InGaAlSb$_3$ (P1), neutral In vacancy defect (site 2 of 2), 24-atom simulation cell, with respect to the elemental phases by DFT-r2SCAN (remark: doubtful) → defect formation energy 2.59 eV
1T-PtTe$_2$, (11-20) facet, film 6.1 angstroms in thickness by DFT-PBE → density of states within about 0.2 eV of the Fermi energy 0.522 states/eV per atom
post-perovskite CaIrO$_3$, F at the O position (5-fold site), substitution level 1/18 by vdW-DF-cx (remark: doubtful: it includes the strain energy of another functional's geometry) → substitution energy -0.39 eV
BaFe2PAs (I4mm), (100) surface, 7.7 Å film by revPBE (remark: doubtful) → density of states within about 0.2 eV of the Fermi energy 1.400 states/eV per atom
TaNbC$_2$ (C2/m), (100) facet, film 22.4 angstroms in thickness by DFT-PBE (remark: doubtful) → density of states within about 0.2 eV of the Fermi energy 0.341 states/eV per atom
alpha-NiS, (10-10) facet, film 9.0 angstroms in thickness by SevenNet-0 (machine-learned potential) → specific surface energy 0.12 J/m2
SrPbCl$_4$, (11-20) film, around 8 Å thick, {110} surface in the parent cubic setting, substitutional Hg on the outermost Pb sites by DFT-r2SCAN → E$_{vac}$ − E$_{VBM}$ 6.61 eV
CoAuSi2 (Pmn21) by DFT-PBEsol → density of states within about 0.2 eV of the Fermi energy 0.350 states/eV per atom
Sb$_2$Se$_3$ (Pnma) by DFT-HSE06 (remark: doubtful: the step to a band edge, which was taken from another method's bands, may not hold here) → calculated electronic band gap 1.24 eV [experimental value: band gap 1.2 eV (orthorhombic)]
Ga$_2$AlPAs$_2$ (I-4m2), Zn at the Al position, substitution level 1/5 by DFT-PBEsol → substitution energy 1.15 eV
Ta2NbVSe16 (I422) by DFT-r2SCAN → net spin moment 0.06 μB per atom
HfWO4 (P21) by PET-MAD-S 1.6 (machine-learned potential) → volume per atom 10.9 A^3/atom
Nb$_2$CoCuSn$_2$ (P3m1), (11-20) facet, film 4.3 angstroms in thickness by DFT-r2SCAN → electron work function 4.40 eV
Cd2AsBr (R3m) by PET-OMat-S+D3(BJ) (machine-learned potential) → volume per atom 30.9 A^3/atom
Y$_2$ScAlN$_4$ (R-3m), neutral antisite Al on the Sc sublattice, 32-atom simulation cell, with respect to the elemental phases by MACE-MPA-0 (machine-learned potential) → defect formation energy 2.69 eV
Ga$_3$PAs$_2$ (P3m1), Be at the Ga position (next to 3 As and 1 P), substitution level 1/12 by DFT-PBEsol → substitution energy 0.58 eV
Ge$_3$Si$_3$N$_8$ (P-6), C at the N position (next to 3 Si), x_C = 12.5% by DFT-r2SCAN → calculated widest gap in the density of states around E$_F$ 1.623 eV, calculated highest occupied to lowest unoccupied eigenvalue gap 0.000 eV
Si$_5$C (I-4m2), (100) facet, 7.1 Å slab, dangling bonds saturated with H by DFT-PBE → EA 3.81 eV
InGaAl4N6 (Cm), neutral N vacancy (site 3 of 6), 36-atom cell by DFT-PBE (remark: doubtful) → total spin magnetic moment of the cell 0.186 Bohr magnetons, largest local spin magnetic moment μ$_{spin}$ 0.031 Bohr magnetons
Sr$_2$NF (R-3m) by AM05 (remark: doubtful: it includes the strain energy of another functional's geometry) → formation energy -2.09 eV atom⁻¹
ZrMo$_2$ (I4$_1$/amd), Sc at the Zr position, doped with 12.5% scandium and biaxially strained by -0.8% in the (001) plane by DFT (LDA) → density of states within about 0.4 eV of the Fermi energy 0.652 states/eV per atom
HfTiSi$_2$ (Pmn2$_1$), (100) facet, film 9.2 angstroms in thickness by PW91 → density of states within about 0.2 eV of the Fermi energy 0.483 states/eV per atom
LaFeSi (P4/nmm), (100) facet, film 8.1 angstroms in thickness by DFT-PBEsol (remark: doubtful) → electron work function 3.26 eV [experimental value: LaFeSi (P4/nmm): work function 3.2 eV (powder)]
GeFe$_2$O$_4$ (I4$_1$/amd), Sb at the Ge position, substitution level 1/4 by DFT-PBEsol → lattice parameter a 5.965 Å, lattice constant c 8.463 Å, average bond length at the dopant site (4 nearest neighbors) 2.059 Å, volumetric strain based on volume per atom 3.753 %
zinc-blende SiGe, (110) facet, 7.9 Å slab, dangling bonds saturated with H by revPBE → E$_{vac}$ − E$_{VBM}$ 4.54 eV
GeTe, neutral Te vacancy in a sheet, 36-atom cell by DFT-HSE06 → EA 3.69 eV
PbCdS$_2$ (Pmn2$_1$), (100) facet, film 5.8 angstroms in thickness by DFT-PBEsol → specific surface energy 0.67 J/m2
Cs2LiAgCl4 (P4mm) by PBE+D3(BJ) → formation energy -1.71 eV atom⁻¹
wurtzite AlAs (P63mc), (10-10) surface, 6.9 Å film by HSE06@PBE → EA 3.55 eV [experimental value: AlAs (zincblende, F-43m): electron affinity 3.5 eV (298 K)]
B$_3$PSb$_2$ (P3m1), Sn at the Sb position (site 1 of 2), in-plane biaxial strain of +1%, (0001) orientation (pseudocubic {111}), 1-in-8 substitution by DFT-PBEsol → lattice parameter a 3.580 Å, lattice constant c 8.699 Å, average bond length at the dopant site (4 nearest neighbors) 2.252 Å, volumetric strain based on volume per atom 0.528 %
Fe2PCl, Si substituting for P in a sheet, 25% Si by WC (remark: doubtful: differences from other cells or methods may come from unequal k-meshes, smearings or other settings) → total spin magnetic moment of the cell 16.94 Bohr magnetons, largest local spin magnetic moment μ$_{spin}$ 2.042 Bohr magnetons
GaAlNP (P3m1) by DFT (LDA) → volume per atom 14.6 A^3/atom